MoSeS (molybdenum sulfide selenide) (space group P-3m1), +1.2% isotropic strain within the (0001) plane
functional: PBE+D3(BJ)
lattice constant a: 3.250 Å
lattice constant c: 12.36 Å
density: 6.080 g/cm³
mean distance to the nearest neighbour: 2.453 Å
shortest distance from Se to its first shell of neighbours: 2.530 Å
longest distance from Se to its first shell of neighbours: 2.530 Å

La4ZnAs4O (space group P-43m), -1.5% biaxial strain in the (001) plane
functional: SevenNet-l3i5+D3(BJ) (machine-learned potential)
volume: 24.4 Å³/atom

WMoTe4, sheet
functional: PW91
density of states within about 0.2 eV of the Fermi level: 0.186 states/eV per atom

SnSe (tin selenide) (space group P63/mmc)
functional: revPBE
volume: 29.0 Å³/atom
lab value: SnSe (Fm-3m): volume 27.27 Å³/atom (diffraction)

TiSi (space group Cmmm), +3% biaxial strain in the (010) plane
functional: DFT (PBEsol)
longest distance from Ti to its first shell of neighbours: 2.765 Å
strain normal to the (010) plane: -4.665 %

Mg5HgSTe2Se3 (space group Cm), +2.4% (100) biaxial strain, out-of-plane dimension fixed
functional: PET-MAD-S 1.6 (machine-learned potential)
energy relative to the unstrained cell: 9.596 meV/atom
mean in-plane stress, positive in tension: 2.139 GPa

SbB3O6 (space group C2)
functional: LAK
volume: 11.1 Å³/atom

ordered CoS0.5Se0.5 (space group P3m1)
functional: rev-vdW-DF2
calculated band gap: 0.00 eV

RhIr3O8 (space group Cmmm)
functional: vdW-DF
density of states within about 0.4 eV of the Fermi level: 0.526 states/eV per atom
shear modulus (Hill average): 97.30 GPa
Young's modulus (Hill average): 257.1 GPa
Poisson's ratio (Hill average): 0.321
longitudinal speed of sound in a polycrystal: 6.085 km/s
transverse speed of sound in a polycrystal: 3.123 km/s

NaPbSi (space group P63/mmc), in the InPbSi lattice
functional: r2SCAN meta-GGA
mean distance to the nearest neighbour: 3.054 Å
mean distance from the Na site to its 14 nearest neighbours: 3.358 Å

In3As2Sb (space group P3m1)
functional: DFT (PBEsol)
formation energy: -0.13 eV/atom

FePbGeTaO6 (space group F-43m)
functional: LAK
largest spin moment on one atom: 4.196 μB

CoSnH3 (space group Cmcm)
functional: PBE+D3(BJ)
formation energy: 0.16 eV/atom

ordered Ge0.75Si0.25 (space group P-4m2)
functional: DFT (PBEsol)
elastic Debye temperature: 396.1 K

In3Al3P5As (space group P3m1)
functional: GFN1-xTB (tight binding)
remark: without LO-TO splitting
highest zone-center phonon frequency: 391 cm-1

Al4PAs3 (space group Cc)
functional: DFT (PBE)
density: 3.306 g/cm³
mean distance to the nearest neighbour: 2.433 Å
lattice constant a: 13.90 Å
lattice constant b: 8.025 Å
lattice constant c: 6.947 Å
β of the conventional cell: 109.5 °

PdNi2 (space group I4/mmm)
functional: DFT (PBEsol)
calculated band gap: 0.00 eV

Li2MnO2 (space group Immm)
functional: HSE06 hybrid DFT
remark: not the ground state
net magnetic moment: 0.60 μB/atom

Hf3ZrO8 (space group P1), +3% shear strain between [010] and [001]
functional: DFT (PBEsol)
calculated smallest direct gap: 3.902 eV

GaAlPSb (space group Cm), on the lattice of GaAlAsSb
functional: DFT (PBE)
mean distance to the nearest neighbour: 2.524 Å
mean distance from the P site to its 4 nearest neighbours: 2.501 Å

NaLi3V2F12 (space group P1)
functional: PBE+U
volume: 12.1 Å³/atom

ordered Sn0.125Si0.875C (space group P3m1)
functional: PET-OMat-S+D3(BJ) (machine-learned potential)
bulk modulus: 202 GPa

Pb2SnHf3O9 (space group P-3m1)
functional: DFT (PBEsol)
lowest optical phonon at the zone centre (negative if imaginary): -144.2 cm⁻¹

TiWAl (space group Fmm2), -1.6% [010] uniaxial strain
functional: DFT (PBEsol)
longest distance from Ti to its first shell of neighbours: 3.280 Å
mean transverse strain: 0.432 %

Ba2ZrSnO6 (space group P4/mmm)
functional: DFT (PBEsol)
lowest optical phonon at the zone centre (negative if imaginary): 83.46 cm⁻¹
mean electronic relative permittivity: 4.768
long-wavelength refractive index (mean over directions): 2.184
birefringence (extraordinary less ordinary index): 0.005

Ti2CuAl (space group P4/mmm)
functional: r2SCAN meta-GGA
net magnetic moment: 0.44 μB/atom

Ru3Ni2 (space group P4/mmm)
functional: SevenNet-0 (machine-learned potential)
lowest optical phonon at the zone centre (negative if imaginary): -39.76 cm⁻¹

Fe9Ga2Si (space group I4/mmm)
functional: DFT (PBE)
net magnetic moment: 1.49 μB/atom

HfZrCN (space group R3m), +2% isotropic strain within the (0001) plane
functional: DFT (PBE)
volume: 12.7 Å³/atom

CoNiSi (space group Amm2)
functional: MACE-MPA-0 (machine-learned potential)
volume: 11.1 Å³/atom

CdZnGeO4 (space group Pmc21), in the CdZnSnO4 lattice
functional: DFT (PBEsol)
calculated smallest direct gap: 0.572 eV

NiPd5Ge2Si (space group Pm)
functional: LAK
remark: doubtful: it includes the strain energy of another functional's geometry
formation energy: -0.39 eV/atom